Calculated properties

| Compound | Symmetry | Functional | Average volume per atom [A^3/atom] | measured |
|---|---|---|---|---|
| I-AuBr | - | DFT-LDA | 25.9 | volume = 27.85 Å³/atom (diffraction) |
| hexagonal Fe$_3$Sn | P6$_3$/mmc, no. 194 | MACE-MPA-0 (machine-learned potential) | 14.2 | volume = 13.98 Å³/atom (diffraction) |
| cubic AlN | Fm$\bar{3}$m, no. 225 | r2SCAN meta-GGA | 8.2 | AlN (P63mc): volume = 10.43 Å³/atom (diffraction) |
| α-PbF$_2$ | Pnma, no. 62 | CHGNet 0.3.0 (machine-learned potential) | 16.9 | volume = 15.91 Å³/atom (diffraction) |